Computed values

ωB97M-V/SMD//B3LYP-D4 with no outer waters run on [In(C2H3O2)2(H2O)4]⁺(aq), octahedral, singlet, ligand bound by 2 carboxyl O; ligand, in any protonation state: acetate finished: lowest Wiberg bond order from In to the ligand's carboxyl O = 0.41, highest Wiberg bond order from In to the ligand's carboxyl O = 0.42, lowest Wiberg bond order from In to water = 0.28, highest Wiberg bond order from In to water = 0.33
r2SCAN-D4//ωB97X-D3(BJ) run on gas-phase protolysis RhCp(CO)2 + HI → RhI(CO)2 + CpH (remark: the same calculation in ωB97M-V missed its lab check on transition metals' reaction enthalpies) finished: reaction enthalpy at 298 K = 70.7 kJ/mol
scalar-relativistic r2SCAN run on silver–rhenium neutral-atom pair in isolation, lowest electronic state found, spin-unrestricted finished: net number of unpaired spins (0.4 Å apart) = 4, net number of unpaired spins (0.45 Å apart) = 2, net number of unpaired spins (0.5 Å apart) = 2, net number of unpaired spins (0.6 Å apart) = 4, net number of unpaired spins (0.7 Å apart) = 2, net number of unpaired spins (0.8 Å apart) = 2
ωB97M-V//r2SCAN+rVV10 run on a-TiO2 slab with 4.1 surface OH per nm², reaction Ru(tmm)(CO)3 → Ru(tmm)(CO)2* + CO (Ru(tmm)(CO)3 = tricarbonyl(trimethylenemethane)ruthenium) at a full inhibitor layer of pyridine (bound by pyridine + H* → C5H6N*; 1.4 per nm²), less one molecule per cell,, 1.46 nm² cell (remark: not checked against measurements; an unconfirmed saddle; one patch of a glass that a learned potential made) finished: transition-state energy (relative to the separated reactants) = 0.96 eV, activation barrier (from the adsorbed state) = 1.65 eV
detailed balance with unit sticking on optB88-vdW//rev-vdW-DF2 run on SiCl3N(CH3)2 surface species on an MoSi2(112) slab (tetragonal, Si-terminated) (remark: the same calculation in rev-vdW-DF2 missed its lab check on binding energies) finished: log10 of the desorption rate constant in s⁻¹ (200 °C) = 8.1, log10 of the desorption rate constant in s⁻¹ (300 °C) = 9.9, log10 of the desorption rate constant in s⁻¹ (400 °C) = 11.1
rev-vdW-DF2//r2SCAN+rVV10 run on Si(100)-(2×1), with one H on each dimer atom, carrying the product of MoO2Br2 → MoOBr2(H)* + O* (with what it took from the surface in brackets), H2 adsorbed, 1.18 nm² cell (remark: not checked against measurements) finished: molecular adsorption energy (negative if bound) = -0.06 eV
CCSD(T)//ωB97X-D3(BJ) run on GaBr3⁻ formation from gaseous GaBr3(CO) by electron-induced dipolar dissociation with loss of CO⁺ (remark: not checked against measurements) finished: thermochemical threshold energy at 0 K = 12.26 eV
LAK + Landauer transport run on Σ5 [001](210) symmetrical tilt boundary in face-centered cubic rhodium (remark: the same calculation in r2SCAN missed its lab check) finished: specific resistance = 0.302 fΩ m², mean electron reflection probability = 41.8 %, Landauer conductance per area = 1.383 ×10¹⁵ S/m²
r2SCAN run on InGaZnO4 [No. 10], Zn vacancy defect paired with a H interstitial (Vac_Zn–H_i), with its cations ordered, net spin 1 μB at charge +2 and 0 μB at charge +1 (remark: one charge would lose its carrier to a band; such barriers missed their lab check, and real ones can be far lower) finished: classical capture barrier from the configuration-coordinate curves (electron capture at charge +2) = 0.29 eV
transition-state theory on rev-vdW-DF2//r2SCAN+rVV10 run on a-HfO2 slab with 6.7 surface OH per nm², reaction O-H* + HfCp(OMe)3 → O-Hf(C5H5)(OMe)2* + MeOH (HfCp(OMe)3 = (cyclopentadienyl)trimethoxohafnium), 1.19 nm² cell, gas at 10 Pa (remark: this method missed its lab check on sticking probabilities; one patch of a glass that a learned potential made) finished: Arrhenius activation energy of the reaction from the adsorbed state (250 °C) = 0.70 eV, log10 of the rate constant of the reaction from the adsorbed state in s⁻¹ (250 °C) = 7.0, log10 of the reaction probability per collision (250 °C) = 0.0
optB88-vdW//rev-vdW-DF2 run on orthorhombic WO2 [No. 62] (remark: not checked against measurements) finished: energy of formation = -2.18 eV per atom [measured: WO2 (P21/c): formation enthalpy -589.6 kJ/mol (298 K, Kubaschewski thermochemical tables)]
HSE06 run on alpha-Al2O3 [R-3c], Cr on Al's site, in its lowest form at each charge (remark: the supercell may bias an open shell's anisotropy; not checked against measurements) finished: change in formation energy at a hydrostatic volume change of -1.5% (charge -1, Fermi level at the valence band top) = 188 meV, change in formation energy at a hydrostatic volume change of +1.5% (charge -1, Fermi level at the valence band top) = -185 meV, change in formation energy at -2% biaxial strain in the (001) plane (charge -1, Fermi level at the valence band top) = 362 meV, change in formation energy at +2% biaxial strain in the (001) plane (charge -1, Fermi level at the valence band top) = -586 meV, change in formation energy at -1% strain under uniaxial stress along [100] in the most favourable orientation (charge -1, Fermi level at the valence band top) = 36 meV, change in formation energy at +1% strain under uniaxial stress along [100] in the most favourable orientation (charge -1, Fermi level at the valence band top) = -131 meV
r2SCAN + Boltzmann transport with a constant mean free path run on Pt3Ga [I4/mcm], r2SCAN structure (remark: this method missed its lab check; the lattice has imaginary phonons at 295 K in one or more functionals; the mean Hall coefficient's sign depends on the scattering that is assumed) finished: ordinary weak-field Hall coefficient at 295 K (negative if electron-like) (field along a) = -1.01 ×10⁻¹⁰ m³/C, ordinary weak-field Hall coefficient at 295 K (negative if electron-like) (field along c) = -0.131 ×10⁻¹⁰ m³/C, ordinary weak-field Hall coefficient at 295 K (negative if electron-like) (averaged over directions) = -0.714 ×10⁻¹⁰ m³/C
r2SCAN+rVV10//rev-vdW-DF2 run on splitting of surface-bound SiClF2 into surface-bound SiF2 and one chlorine adatom on the silicon/titanium-terminated (131) face of C54 TiSi2 (a-axis shortest, c-axis longest) (remark: not checked against measurements) finished: reaction energy (each species adsorbed separately) = -0.50 eV
r2SCAN+rVV10 run on (Mg, Ti)-codoped w-AlN with Mg on 16.7% and Ti on 16.7% of cation sites, (0001) film at 0% biaxial strain, one quasi-random Al32Mg8Ti8N48 cell finished: mean Born effective charge of Al (perpendicular to c) = 2.64 e, mean Born effective charge of Al (along c) = 2.78 e, mean Born effective charge of Mg (perpendicular to c) = 1.87 e, mean Born effective charge of Mg (along c) = 2.07 e, mean Born effective charge of Ti (perpendicular to c) = 3.43 e, mean Born effective charge of Ti (along c) = 3.72 e
r2SCAN+rVV10//rev-vdW-DF2 run on NO/NiSi(111), Ni/Si-terminated surface, 1.16 nm² cell (remark: not checked against measurements; the surface itself rearranges; at best metastable in rev-vdW-DF2; the program warned about an electronic state) finished: mean adsorption energy per adsorbate (negative if bound) (13.0 per nm²) = -1.44 eV
ωB97M-V/SMD//B3LYP-D4 with no outer waters run on [MoO2F2(H2O)2]⁰(aq), distorted octahedral, singlet finished: lowest Wiberg bond order from Mo to F = 0.59, highest Wiberg bond order from Mo to F = 0.60, Wiberg bond order from Mo to oxo = 1.79, lowest Wiberg bond order from Mo to water = 0.18, highest Wiberg bond order from Mo to water = 0.20
RPBE ΔSCF on r2SCAN+rVV10 geometries run on W(110) (clean surface), Ta atom (in C8H24N4Ta; bonded to 4 N, and to 2 W of the surface) of reacted Ta(NMe2)5 (split into C8H24N4Ta (on W) and C2H6N (on W)), coverage 0.88 per nm² (remark: its lab check passed, but had no case like this; its calibration, in a metal, may not carry over; other products may be lower; less sure for a transition metal in a compound) finished: core-level Ta 4f7/2 binding energy (from the Fermi level, calibrated to one measured line) = 23.28 eV
HSE06 (relaxed in HSE06) run on H interstitial in amorphous Ga-Zn-O (Ga:Zn = 2:1), 168-atom sample no. 4, Fermi level at the conduction band minimum, against ½H2 (remark: a learned potential made the glass; the activation energy is too high, to judge by measurements) finished: lowest formation energy plus long-range migration barrier (charge +1) = 0.96 eV
r2SCAN run on wurtzite ZnO doped with 33.3% Mg on the cation sites, (0001) film at -2% biaxial strain, one quasi-random Zn32Mg16O48 cell (remark: not checked against measurements) finished: static permittivity perpendicular to c (at fixed strain) = 7.11, static permittivity along c (at fixed strain) = 7.84
r2SCAN run on amorphous In-Ga-Zn oxide (In:Ga:Zn = 1:1:2), In atom (neighbours O at 2.08, 2.09, 2.23 and 2.37 Å; H at 1.73 Å; nearest metal Zn at 2.87 Å; 1.73 Å from the defect) at an O vacancy holding two H (charge 0; as two H on metals; the missing O was bonded to 1 In and 3 Zn; nearest metals Zn at 1.8 Å, In at 2.1 Å, Zn at 2.1 Å, Zn at 2.6 Å and Zn at 3.5 Å) (remark: not checked against measurements; a learned potential made the glass; with the core hole its sign may differ) finished: initial-state In 1s binding-energy shift (relative to its element's mean in the defect-free film) = 0.32 eV, initial-state In 1s binding-energy shift (relative to the same atom without the defect) = 0.32 eV
ωB97M-V/SMD//B3LYP-D4 run on the aqueous cleavage of the Ti-N bond of Ti(OH)3-NHTi(OH)3 (a cluster model of the oxidised surface of a nitride of Ti) by HF with H3O⁺, 3 further explicit waters, etchant at 1 mol/L, its parts already together, a path on which the metal first binds the new group (remark: this method missed its lab check; includes the metal's uptake of water; the metal may hold too few waters; forms with a further bridge, which can be much lower, were left out) finished: electronic energy of the reactant complex relative to the separated reactants = -132.8 kJ/mol, electronic energy of the first transition state relative to the separated reactants (Ti-F forms) = -126.3 kJ/mol, electronic energy of the intermediate relative to the separated reactants (with the bond whole and a new group other than water on the metal) = -181.8 kJ/mol, electronic energy of the second transition state relative to the separated reactants (Ti-N breaks) = -146.1 kJ/mol, electronic energy of the product complex relative to the separated reactants = -235.7 kJ/mol
PBEsol run on zinc-blende GaP, H interstitial (H_i), charge -1 finished: distance from H to Ga (the nearest Ga) = 1.79 Å, stretching force constant between H and Ga (the nearest Ga) = 2.6 eV/Å², distance from H to Ga (the 2nd to 4th nearest Ga) = 2.35 Å, stretching force constant between H and Ga (the 2nd to 4th nearest Ga) = -0.7 eV/Å², distance from H to P (the 3 nearest P) = 2.78 Å, stretching force constant between H and P (the 3 nearest P) = 1.3 eV/Å²
HSE06 on r2SCAN geometries run on amorphous In-Zn oxide (In:Zn = 1:3), O atom (bonded to 1 In and 4 Zn; 2.99 Å from the defect) at an O vacancy (charge 0; the missing O was bonded to 1 In and 3 Zn; nearest metals Zn at 1.7 Å, Zn at 1.9 Å, In at 2.2 Å, Zn at 2.4 Å and Zn at 3.1 Å) (remark: such values missed their lab check; a learned potential made the glass; it may ionize in a larger cell) finished: quadrupole coupling C_Q of ¹⁷O = 1.49 MHz